HSE06@PBE predicts that orthorhombic PbCP$_{2}$H$_{5}$I$_{3}$ (space group Amm2, no. 38) has a calculated E$_{g}$ of 1.3 eV. DFT (LDA) predicts that trigonal Ca$_{3}$Ag$_{3}$AsP$_{2}$ (space group P3, no. 143) has a calculated E$_{g}$ of 0.0 eV. DFT (LDA) gives Pb3TeO6 (space group Cmcm) a calculated E$_{g}$ of 0.9 eV. DFT (PBE) predicts that monoclinic GeTi$_{3}$O$_{8}$ (space group C2/m, no. 12) has a calculated E$_{g}$ of 1.4 eV. DFT (PBEsol) gives tetragonal BaCaTi$_{2}$O$_{6}$ (space group P4/mmm, no. 123) (-2% uniaxial deformation along [001]) a calculated E$_{g}$ of 1.8 eV. DFT (r2SCAN) gives hexagonal Ta$_{2}$Nb$_{2}$MoRuN$_{6}$ (space group P$\bar{6}$, no. 174) a calculated E$_{g}$ of 0.0 eV. hybrid DFT (HSE06) gives cubic germanium(II) telluride (space group Fm$\bar{3}$m, no. 225) (remark: doubtful: the step to a band edge, which was taken from another method's bands, may not hold here) a calculated E$_{g}$ of 0.3 eV. When GeTe (R3m) is measured, the optical gap is 0.8 eV (crystalline, approximate absorption edge, probably Burstein-shifted above the true gap). DFT (r2SCAN) predicts that MoZr2N3 (space group P-3m1) (on the lattice of HfZr2N3) has a calculated E$_{g}$ of 0.0 eV. HSE03 predicts that monoclinic CaMnTe$_{2}$ (space group C2/m, no. 12) has a calculated E$_{g}$ of 1.9 eV. GW (G0W0@PBE) gives trigonal WSSe (space group P$\bar{3}$m1, no. 164) (+1.2% uniaxial deformation along [1$\bar{1}$00]) a calculated E$_{g}$ of 1.1 eV. Experiment gives WSSe (P3m1) an optical gap of 1.84 eV (film, 1 layer, photoluminescence band centre). DFT (PBEsol) predicts that tetragonal NbP (niobium monophosphide) (space group I4$_{1}$md, no. 109) (-1% isotropic strain within the (110) plane) has a calculated E$_{g}$ of 0.0 eV. Measurements on unstrained NbP (I41md) find a band gap of 0 eV (a metal, no gap). DFT (LDA) gives CdI2-type hafnium(IV) sulfide (+2% isotropic strain within the (0001) plane) a calculated E$_{g}$ of 0.7 eV. As measured, unstrained HfS2 (1T, CdI2-type, P-3m1) has a band gap of 1.99 eV (300 K, optical absorption). DFT (PBEsol) gives cubic V$_{4}$GaS$_{8}$ (+2.4% uniaxial deformation along [001]) a calculated E$_{g}$ of 0.0 eV. When unstrained V4GaS8 (cubic lacunar spinel, F-43m) is measured, the band gap is 0.26 eV (single crystal, 300 K, infrared reflectivity). GW (G0W0@PBE) predicts that orthorhombic BN (boron nitride) (space group Fmm2, no. 42) has a calculated E$_{g}$ of 4.9 eV. Measurements on BN (hexagonal, P63/mmc) find a band gap of 5.95 eV. GW (G0W0@PBE) gives Al2S3 (space group P-3m1) a calculated E$_{g}$ of 2.1 eV. In experiments on Al2S3 (α, P61), the band gap is 4.1 eV (300 K). WC gives Mn4Sn2CN (space group P-3m1) a calculated E$_{g}$ of 0.0 eV. DFT (PBE) predicts that hexagonal ScFeGe (space group P$\bar{6}$2m, no. 189) (ferromagnetic (0001) sheets with alternating magnetization) has a calculated E$_{g}$ of 0.0 eV. WC predicts that rhombohedral CaPbF$_{4}$ (space group R$\bar{3}$m, no. 166) (+1% isotropic strain within the (0001) plane) has a calculated E$_{g}$ of 4.6 eV. DFT (r2SCAN) gives orthorhombic Pb$_{2}$SrTi$_{3}$O$_{9}$ (space group Cmmm, no. 65) (at 4 GPa) a calculated E$_{g}$ of 2.1 eV. DFT (PBE) gives orthorhombic WMoSTe$_{3}$ (space group Pmc2$_{1}$, no. 26) a calculated E$_{g}$ of 0.6 eV. GW (G0W0@PBEsol) predicts that AlGa2N3 (space group P-3m1) has a calculated E$_{g}$ of 2.5 eV. Experiment gives AlGa2N3 (alloy, P63mc) a band gap of 4.09 eV (film, photoluminescence peak). PBE+D3(BJ) gives orthorhombic HfGeTi$_{2}$O$_{8}$ (space group Pmm2, no. 25) a calculated E$_{g}$ of 2.3 eV. PW91 gives triclinic Na$_{2}$CaZrO$_{4}$ (space group P1, no. 1) a calculated E$_{g}$ of 3.5 eV. PBE+SOC predicts that trigonal Zr$_{2}$InS$_{3}$ (space group P$\bar{3}$m1, no. 164) has a calculated E$_{g}$ of 0.0 eV.